We ran PBE on the (11-20) TlInP2 surface (space group R3m, rhombohedral) (d_slab = 8.5 Å) and found that its ionization potential is 5.11 eV.
We ran SCAN on a sheet of BiSbSeTe2 and found that its hole mass (harmonic mean over directions) is 0.478 m_e.
We ran r2SCAN on aluminum incorporated on the silicon sublattice (AlSi) in ordered IrSi0.25Ge0.75 (space group R3, rhombohedral) (1-in-4 replacement) (remark: doubtful) and found that its density of states within about 0.4 eV of the Fermi level is 0.230 states/eV per atom.
When oxygen incorporated on the nitrogen sublattice (ON) (site 1 of 6) in GaSc2Al3N6 (space group Amm2, orthorhombic) (1-in-12 replacement) is calculated with PBEsol, the lattice constant a is 4.266 Å, the lattice constant b is 4.319 Å, the lattice constant c is 12.54 Å, the mean distance from the doped site to its 6 nearest neighbours is 2.196 Å and the change in volume per atom is 0.475 %.
When selenium incorporated on the chlorine sublattice (SeCl) (next to 4 Br, 4 Cl and 3 La) in ordered LaCl1.5Br1.5 (space group Pm, monoclinic) (8.33% Se-doped) is calculated with HSE06, the calculated widest gap near the Fermi level is 2.699 eV, the calculated gap between filled and empty levels is 1.727 eV, the net spin moment of the cell is 1 μB and the largest spin moment on one atom is 0.510 μB.
We ran r2SCAN on HfZrO3Te (space group Pmm2, orthorhombic) and found that its calculated smallest direct gap is 1.384 eV.
We ran PBE on Ti substituting for Ta (8-fold site) in Ta3Ru5B2 (space group P4/mbm) (1 in 12) and found that its substitution energy is -0.89 eV.
We ran PBEsol on Ti2CN (space group R-3m) and found that its volume is 9.6 Å³ per atom.
We ran LDA on a nanosheet of VSSe (space group P6_3mc, hexagonal) (4-layer stack) (remark: doubtful) and found that its work function is 6.03 eV.
We ran PBE on the (010) ordered Hf0.5Ti0.5O2 surface (space group Pc, monoclinic) (d_slab = 9.4 Å) and found that its calculated smallest direct gap is 2.919 eV.
We ran HSE06 on indium incorporated on the silicon sublattice (InSi) in hafnium silicate (space group F-43m, cubic) (1-in-4 replacement) and found that its calculated widest gap near the Fermi level is 5.556 eV, its calculated gap between filled and empty levels is 0.000 eV, its net spin moment of the cell is 1 μB and its largest spin moment on one atom is 0.102 μB. When undoped HfSiO4 (amorphous) is measured, the band gap is 6.0 eV.
We ran LDA on a nanosheet of α-tin monoxide (1 layer thick) (remark: doubtful: it includes the strain energy of another functional's geometry) and found that its formation energy is -1.50 eV per atom.
When In4Sn (space group C2/m, monoclinic) is calculated with PBE, the shortest distance between two atoms is 3.299 Å.
When D023 zirconium trialuminide is calculated with PBEsol, the formation energy is -0.51 eV per atom. Measurements on ZrAl3 (I4/mmm) find a formation enthalpy of -206.4 kJ/mol (D023 tetragonal (tI16), 298 K, solution calorimetry in liquid Al).
We ran optB88-vdW on the (100) MnP-type zirconium monotelluride surface (d_slab = 11.1 Å) (remark: doubtful: it includes the strain energy of another functional's geometry) and found that its surface energy is 1.43 J/m².
When Sc substituting for Ti (site 2 of 2) in Ti2IrPtSi4 (space group Pm) (12.5% Sc) is calculated with PBE, the density of states within about 0.4 eV of the Fermi level is 0.490 states/eV per atom.
We ran MACE-MPA-0 (machine-learned potential) on a neutral vacancy on the tantalum sublattice (VTa) (site 2 of 2) in Ta3TiC4 (space group P4/mmm, tetragonal) (32-site supercell, all Δμ = 0 relative to the elemental phases) and found that its formation energy is 4.66 eV.
When the (001) rock-salt magnesium selenide surface (space group Fm-3m, cubic) (d_slab = 13.6 Å) is calculated with PET-OMAD-S (machine-learned potential), the surface energy is 0.38 J/m².
When a neutral vacancy on the titanium sublattice (VTi) in A15 Ti3Au (Au-rich environment, 32 atoms per supercell) is calculated with PBEsol, the formation energy is 2.15 eV.
When HfNb2VO8 (space group P2/m) is calculated with LDA (remark: doubtful: it includes the strain energy of another functional's geometry), the formation energy is -3.25 eV per atom.
When SnGeSi2O8 (space group C2, monoclinic) is calculated with PBEsol (remark: doubtful: it includes the strain energy of another functional's geometry), the energy of mixing from GeSiO4 and SnSiO4 in the F222 structure is -2.587 meV/atom.
We ran SevenNet-0 (machine-learned potential) on ScGaIn2O6 (space group R3, rhombohedral) and found that its elastic constant C44 is 44.84 GPa, its highest zone-centre vibration of the computed cell is 568.8 cm⁻¹, its Poisson's ratio (Hill average) is 0.302, its longitudinal speed of sound in a polycrystal is 5.856 km/s, its transverse speed of sound in a polycrystal is 3.118 km/s and its elastic Debye temperature is 444.1 K.
When the (100) AgCu2Cl3 surface (space group I-4m2, tetragonal) (d_slab = 5.7 Å) is calculated with PBEsol, the surface energy is 0.03 J/m².
When In2AlP2Sb (space group I-4m2, tetragonal) is calculated with PBE, the calculated widest gap near the Fermi level is 0.254 eV and the calculated gap between filled and empty levels is 0.254 eV.